Computed values

[DFT (PBE)] lanthanum lutetium oxide (LaLuO₃) in P3m1: lowest optical phonon at the zone centre (negative if imaginary) = 93.94 cm⁻¹, mean electronic relative permittivity = 4.498, long-wavelength refractive index (mean over directions) = 2.121, birefringence (extraordinary less ordinary index) = -0.043
[optB88-vdW] CsRbSnF₆ in P3m1, at the lattice parameters of CsRbTiF₆: theoretical band gap = 5.62 eV
[r2SCAN0] ordered Al₀.₅Ga₀.₅As in Pmn2₁ (remark: doubtful: it includes the strain energy of another functional's geometry): energy relative to the P3m1 order = -0.253 meV/atom
[PET-MAD-S 1.6+D3(BJ) (machine-learned potential)] LiBiMoO₆ in Imma: lowest optical phonon at the zone centre (negative if imaginary) = -344.3 cm⁻¹
[MACE-MPA-0 (machine-learned potential)] Au₂SrSnO₄ in P3̄m1: formation energy = -1.22 eV/atom
[DFT (PBEsol)] Pb2SeTe in R-3m (remark: without LO-TO splitting): highest zone-center phonon = 123 cm-1
[DFT (PBEsol)] GaBNSb in Pmn2₁: density of states within about 0.2 eV of the Fermi level = 0.101 states/eV per atom, shear modulus (Hill average) = 74.64 GPa, Young's modulus (Hill average) = 184.1 GPa, Poisson's ratio (Hill average) = 0.233, longitudinal speed of sound in a polycrystal = 5.916 km/s, transverse speed of sound in a polycrystal = 3.490 km/s
[DFT (PBEsol)] BaCuF₄ in Cmc2₁: longest distance from Cu to its first shell of neighbours = 2.183 Å
[DFT (PBE)] CdMg3O4 in Pm: hole mass (harmonic mean over directions) = 1.238 m_e
[HSE06@PBE] germanium dioxide (GeO₂) in P6₄22: theoretical band gap = 5.19 eV [measured: GeO2 (rutile, P42/mnm): band gap 4.68 eV]
[DFT (PBE)] Ba₄SbNbS₈ in C2/m, +2.4% strain along [010], no Poisson relaxation: theoretical band gap = 0.00 eV
[r2SCAN meta-GGA] Cd6Se5Te in Cm: hole mass (harmonic mean over directions) = 0.290 m_e
[MACE-MPA-0 (machine-learned potential)] Ga2O3 in Pbcn: bulk modulus = 201 GPa [measured: Ga2O3 (C2/m): bulk modulus 182.6 GPa (single crystal, resonant ultrasound spectroscopy)]
[DFT (PBE)] Ruddlesden-Popper Sr₂ZrO₄ in I4/mmm, at p = 4 GPa: volume = 15.3 Å³/atom
[AM05] rock-salt indium nitride in Fm3̄m: formation energy = 0.22 eV/atom [measured: InN (P63mc): formation enthalpy -4.8 kcal/mol (298 K)]
[DFT (PBEsol)] ordered Hf₀.₅Zr₀.₅O₂ in P4̄m2, +1% [001] uniaxial strain (remark: doubtful): hole mass (harmonic mean over directions) = 1.220 m_e
[DFT-LDA] zirconium germanate (ZrGeO₄) in R3̄m, shear strain of +1.2% between the [11̄00] and [0001] directions: electron effective mass = 0.85 m_e
[PW91] rock-salt lanthanum monosulfide: volume = 25.8 Å³/atom [measured: volume 25.08 Å³/atom (diffraction)]
[PET-MAD-S 1.6 (machine-learned potential)] WRu₂ in Fd3̄m: bulk modulus = 312 GPa
[DFT (PBEsol)] Pb₁₁Si in P1: theoretical band gap = 0.00 eV
[DFT (PBE)] GaAlO₃ in R3̄: volume = 9.4 Å³/atom
[DFT (PBE)] MnFe₂Ni₃P₂ in C2: formation energy = -0.40 eV/atom
[r2SCAN meta-GGA] fluorite hafnium oxide (remark: doubtful: it includes the strain energy of another functional's geometry): formation energy = -3.73 eV/atom [measured: HfO2 (phase not stated): formation enthalpy -1120 kJ/mol (298 K)]
[PBEsol0] ordered CdSe₀.₅Te₀.₅ in R3m: theoretical smallest direct gap = 1.676 eV